Relaxed structures from a DFT study of interstitial N in CdSe (P63mc)

They can include metastable forms and reference structures, such as a clean host or a free molecule. Learned potentials proposed many of the starting structures, and made any amorphous part.

A periodic cell (Cd24NSe24, atomic moments summing to 0.7 μB), relaxed in r2SCAN+rVV10 with forces of up to 0.37 eV/Å left:
49
Lattice="8.6326 0 -7.0431 -4.3163 7.476 -7.0431 4.3163 7.476 7.0431" pbc="T T T"
Cd 4.446 5.038 -10.544
Se 2.081 8.68 -8.263
Se 4.345 5.092 -7.916
Se 6.493 8.788 -7.876
Cd -2.159 6.277 -7.05
Cd 2.143 6.357 -7.097
Cd 4.126 9.77 -7.089
Cd 0.052 9.887 -7.131
Cd 6.507 6.302 -7.025
Cd 4.39 2.719 -6.854
Cd 8.6 2.763 -6.909
Cd 6.463 13.127 -6.934
N 6.55 1.854 -6.719
Se 0.12 9.982 -4.458
Cd 6.551 1.29 -4.396
Se -2.067 6.285 -4.406
Se 2.26 6.304 -4.441
Se 6.554 6.293 -4.376
Se 4.385 9.968 -4.429
Se 8.703 10.023 -4.375
Se 6.53 13.618 -4.379
Se 8.839 2.575 -4.295
Se 4.26 2.595 -4.243
Cd 0.12 5.068 -3.575
Cd 0.072 12.458 -3.566
Cd -1.976 8.744 -3.464
Cd 2.243 8.761 -3.488
Cd 6.549 8.78 -3.48
Cd 4.338 12.438 -3.484
Cd 2.158 1.259 -3.407
Cd 8.675 5.043 -3.443
Cd 4.398 5.102 -3.442
Se 10.65 8.099 -1.008
Se 0.042 5.13 -0.929
Se 0.105 12.359 -0.917
Se 2.028 1.321 -0.788
Se 8.504 4.827 -0.829
Se 4.381 4.993 -0.811
Se 2.265 8.705 -0.847
Se 6.644 8.807 -0.833
Se 4.322 12.475 -0.85
Cd 6.51 6.317 0.044
Cd 0.092 9.901 0.027
Cd 4.419 9.979 -0.001
Cd 2.229 6.222 0.051
Se 2.212 6.253 2.695
Se 6.54 6.286 2.685
Se 4.399 10.038 2.651
Cd 2.254 8.794 3.433
